Simulation summary

We ran LDA on In3GaSe4 (Cm) (+2.4% uniaxial strain along [010]) (remark: doubtful: the gap is so narrow that the bands may be crossed or inverted) and found that its calculated band gap is 0.06 eV.

We ran LDA on a freestanding sheet of Hf1 S1 Te1 (+1% biaxial strain in its plane) and found that its N(E) within ~0.2 eV of EF is 0.239 states/eV per atom, its E(ε) − E(0) is 0.902 meV/atom and its mean normal membrane stress (tension positive) is 0.666 N/m.

When orthorhombic Fe3 Ni1 Sc2 Si4 (Pma2, #28) is calculated with PBE, the magnetic moment is 0.14 μ_B/atom.

When hexagonal Al2 O6 Pb1 Zn1 (P-6m2, #187) (on the lattice of ZnSc2PbO6) is calculated with PBE, the N(E) within ~0.2 eV of EF is 0.223 states/eV per atom.

When KMgBiH6 (P3m1) is calculated with r2SCAN, the lattice parameter along the a axis is 6.203 Å, the lattice parameter c is 4.343 Å, the mass density is 3.194 g/cm3 and the mean nearest-neighbour (NN) spacing is 1.914 Å.

When Ge2SiN4 (Cc) (+3% biaxial strain in the (100) plane, other dimensions held) is calculated with LDA, the conduction-band effective mass is 0.27 mₑ.

We ran PBEsol on orthorhombic Ge2 Si1 (Imm2, #44) and found that its lattice parameter along the a axis is 3.965 Å, its b is 11.87 Å, its lattice parameter c is 5.590 Å, its mass density is 4.375 g/cm3, its mean nearest-neighbour (NN) spacing is 2.413 Å and its smallest separation between any silicon atom and another atom is 2.405 Å.

We ran PBE on trigonal Al2 Ta1 W1 (P3m1, #156) and found that its N(E) within ~0.4 eV of EF is 0.691 states/eV per atom.

We ran HSE06 on NaCl-type NaI (at 1 GPa) and found that its calculated Eg (direct) is 4.859 eV. In the lab, NaI (Fm-3m) at ambient pressure shows an optical gap of 5.6 eV (lowest absorption peak).

When Re2AgGa (P4/mmm) (at 8 GPa) is calculated with BLYP, the N(E) within ~0.2 eV of EF is 0.842 states/eV per atom and the Fermi velocity averaged over the Fermi surface is 4.495 10⁵ m/s.

When tetragonal Fe1 Ni2 (I4/mmm, #139) is calculated with PBEsol, the lattice parameter along the a axis is 2.471 Å, the lattice parameter c is 10.44 Å, the mass density is 9.027 g/cm3 and the mean nearest-neighbour (NN) spacing is 2.463 Å. Measurements on Fe1 Ni2 (awaruite, Pm-3m) find a density of 8.1 g/cm³ (natural mineral, specific gravity, minor Co, S and SiO2).

When trigonal ordered SnReS3.5Se0.5 (P3m1, #156) is calculated with PBE+rVV10L (remark: doubtful: it includes the strain energy of another functional's geometry), the ΔHf is -0.18 eV atom⁻¹.

When cubic CsPbF3 is calculated with r2SCAN, the ΔHf is -2.72 eV atom⁻¹.

When hexagonal Mo1 Re1 Te4 (P-6m2, #187) is calculated with PBEsol, the N(E) within ~0.2 eV of EF is 0.574 states/eV per atom, the spin polarisation of the electronic states near the Fermi level is 25.36 % and the largest local magnetic moment (spin contribution) is 0.521 μ_B.

When hcp Cu (P63/mmc, #194) (at 6 GPa) is calculated with PBEsol, the calculated band gap is 0.00 eV. Experimentally, Cu (Fm-3m) at ambient pressure has a band gap of 0 eV (a metal, no gap).

We ran MACE-MPA-0 (machine-learned potential) on rhombohedral ordered Mg0.2Cd0.8O (R3m, #160) and found that its average volume per atom is 16.1 Å³ per atom.

When Co2NiAg (P3m1) (-0.5% uniaxial strain along [0001]) is calculated with PBEsol, the average transverse strain is 0.112 %.

When rhombohedral P2 Pb1 Si1 (R3m, #160) is calculated with r²SCAN+rVV10 (remark: doubtful: it includes the strain energy of another functional's geometry), the ΔHf is 0.03 eV atom⁻¹.

When Rb2OsBr6 (Fm-3m) is calculated with LDA, the average volume per atom is 28.2 Å³ per atom.

We ran HSE06@PBE on CaO2 (I4/mmm) and found that its calculated band gap is 5.20 eV.

When orthorhombic Ge1 Na2 O3 (Cmc21, #36) (at 20 GPa) is calculated with r2SCAN, the reciprocal of the direction-averaged inverse hole effective mass is 1.173 mₑ.

When NaCl-type ZnS is calculated with LDA (remark: doubtful), the N(E) within ~0.2 eV of EF is 0.158 states/eV per atom.

We ran LDA on tetragonal Cu1 O1 (P42/mmc, #131) (-1.2% uniaxial strain along [001]) and found that its N(E) within ~0.2 eV of EF is 0.522 states/eV per atom, its Fermi velocity averaged over the Fermi surface is 3.181 10⁵ m/s, its E(ε) − E(0) is 1.212 meV/atom and its uniaxial normal stress (compression negative) is -2.989 GPa.

We ran PBE on tetragonal C1 Co3 Fe3 Ga2 (P4mm, #99) (at 6 GPa) and found that its magnetic moment is 0.81 μ_B/atom.